YS (Fm-3m), on the lattice of YSe | rSCAN (remark: without LO-TO splitting) | top zone-centre optical mode: 223 1/cm
lead calcium tungsten sulfide (PbCaW₂S₆) (No. 123) | SevenNet-l3i5 (machine-learned potential) (remark: without LO-TO splitting) | top zone-centre optical mode: 487 1/cm
scandium niobium silicide (ScNbSi₂) (No. 31), +1.2% biaxial strain parallel to (010) | DFT (PBEsol) (remark: without LO-TO splitting) | top zone-centre optical mode: 419 1/cm
barium tin titanium oxide (Ba₃Sn₂TiO₉) (No. 123) | rigid-ion Morse (force field) (remark: without LO-TO splitting) | top zone-centre optical mode: 681 1/cm
Ru₂CoNi intermetallic (No. 187) | SevenNet-0 (machine-learned potential) (remark: without LO-TO splitting) | top zone-centre optical mode: 298 1/cm
CaCdCl4, sheet | DFT (PBE) (remark: without LO-TO splitting) | top zone-centre optical mode: 268 1/cm
NaCl-type barium sulfide, uniaxially strained by +2% along [110] | PW91 (remark: without LO-TO splitting) | top zone-centre optical mode: 143 1/cm; vs experimental value: unstrained BaS (Fm-3m): highest zone-centre phonon 150 cm⁻¹ (infrared reflection TO mode)
TaSbS₅ (No. 107) | MACE-MPA-0 (machine-learned potential) (remark: without LO-TO splitting) | top zone-centre optical mode: 443 1/cm
MoWS₂Se₂ (No. 187), +1.5% biaxial strain parallel to (0001) | PBE+D3(BJ) (remark: without LO-TO splitting) | top zone-centre optical mode: 448 1/cm
aluminum lead silicide (Al₄PbSi) (No. 160) | MACE-MPA-0 (machine-learned potential) (remark: doubtful: it relaxed to a cell whose proportions differ from the given one's by over 8%; without LO-TO splitting) | top zone-centre optical mode: 273 1/cm
ordered Si₀.₅Sn₀.₅ (No. 51), (001)-plane biaxial strain: -2.4%, cell clamped out of plane | DFT (PBEsol) (remark: without LO-TO splitting) | top zone-centre optical mode: 446 1/cm
Ga₃P₂As (No. 156) | PET-OMAD-S (machine-learned potential) (remark: without LO-TO splitting) | top zone-centre optical mode: 358 1/cm
rhombohedral tungsten disulfide, -2.25% biaxial strain parallel to (0001) | r²SCAN+D3(BJ) (remark: without LO-TO splitting) | top zone-centre optical mode: 450 1/cm; vs experimental value: WS2 (P63/mmc): highest zone-centre phonon 438 cm⁻¹ (at 300 K, by infrared reflectance, on a pressed pellet)
In2NbSbO8 (Cm) | MACE-MPA-0 (machine-learned potential) (remark: without LO-TO splitting) | top zone-centre optical mode: 875 1/cm
AlAgSeS (No. 24) | MACE-MPA-0 (machine-learned potential) (remark: without LO-TO splitting) | top zone-centre optical mode: 399 1/cm
gallium antimonide | DFT (PBE) (remark: without LO-TO splitting) | top zone-centre optical mode: 217 1/cm; vs experimental value: highest zone-centre phonon 226 cm⁻¹ (by Raman scattering, on a bulk sample)